- CuAu-type PdCd: DFT (PBE) average volume per atom 17.5 Å³/atom [experiment: volume 16.64 Å³/atom (diffraction)]
- SiC: 4H-SiC with 2 O and 1 H added, structure 7c5cb0: our DFT code (PBEsol) E − E_initial -0.07 eV
- CoCu2Al7 (space group P4/mnc, #128): DFT (r2SCAN) average volume per atom 14.3 Å³/atom
- TiC/13 ML AlN/GaN at +0% strain with In in channel monolayer 4: our DFT code (LDA) (remark: planes in order from the GaN) sheet electron density 24.8 10¹²/cm², minimum buckling height of the nitride planes 0.55 angstrom, depth of the 2DEG 7.44 angstrom, intersubband energy separation ΔE 1.01 eV
- LaB2N3(0001) surface (space group P63/mcm, #193), same facet, different termination: r²SCAN+rVV10 (remark: may be polar) specific surface energy 2.63 J m⁻²
- Ac2O2Te(001) surface (space group I4/mmm, #139): r²SCAN+rVV10 (remark: may be polar) specific surface energy 1.70 J m⁻²
- H|Si1Ge3Si1|H at +2.1% strain with 4×10¹² holes per cm²: our DFT code (LDA, charged gate) electric-field-induced band gap shift -27 meV, SiO₂-equivalent thickness of the total gate capacitance 1.94 nm
- V2CS2 (space group P-3m1, #164): r²SCAN+rVV10 average volume per atom 13.6 Å³/atom
- CuGa (space group C2/m, #12): DFT (r2SCAN) E_form -0.12 eV per atom
- SiO(SO4) (space group C2/c, #15): DFT (r2SCAN) calculated bandgap energy 6.23 eV
- BeGaAsI (space group I-4m2, #119): HSE06+D3 net magnetization 0.00 μ_B/atom
- NaInSnO4 (space group Pnma, #62): r²SCAN+rVV10 E_form -1.92 eV per atom
- CsInF4 (space group Cmcm), Sn on In's site: the study of a defect in HSE06 (on r²SCAN's structures) acceptor transition level of the defect above the valence band maximum (HSE06) 5.52 eV, min(ET − EV, EC − ET) for the deepest defect level in HSE06 1.26 eV, dopant donor level below the CBM (HSE06) 1.26 eV
- ω-WB2: DFT (r2SCAN) mass per unit volume 12.45 g/cm^3, atomisation energy per atom 7.12 eV per atom, total density of states (TDOS) at EF 0.25 per eV per atom [experiment: WB2 (hexagonal): density 12.75 g/cm³]
- La3CuGeSe7 (space group P63): DFT (r2SCAN) B0 55 GPa
- Pb3BiTe5(0001) surface (space group P3m1, #156): DFT (r2SCAN) specific surface energy 0.07 J m⁻²
- Li2CdCl4 (space group Cmmm, #65): DFT (r2SCAN) self-trapped hole (STH) binding energy 0.71 eV, STH level depth 2.64 eV
- NaAl(CO3)2 (space group R-3, #148): DFT (r2SCAN) net magnetization 0.00 μ_B/atom
- Ni3Ga7 (space group Im-3m), (110) surface, another cut, no spin: r²SCAN+rVV10 specific surface energy 1.54 J m⁻²
- Ce2Os2I (space group P-6m2, #187): DFT (r2SCAN) E_form -0.64 eV per atom
- SrTa4W3As2 (space group P4/mmm), (001) surface: DFT (r2SCAN) WF 2.71 eV
- Cs2AgRhCl6 (space group Fm-3m, #225), H_i: r²SCAN+rVV10, against HSE06's band edges donor level below the CBM 0.46 eV, defect acceptor level above the valence band edge 1.98 eV, depth ΔE of the deepest defect level from the closer of Ec and Ev 0.46 eV
- AlAs-based alloy (GaAs fraction: 40%, dopant: Be, doping level: 10^19.55/cm³, growth temp.: 900 °C, anion share: 0.7): VASP (PBEsol with hybrid band edges) log10 of the p-type carrier density in 1/cm³ 19.40, thermodynamic supersaturation -0.121 eV
- Tl2Cu2SiS4 (space group Ccce): r²SCAN+rVV10 average volume per atom 20.7 Å³/atom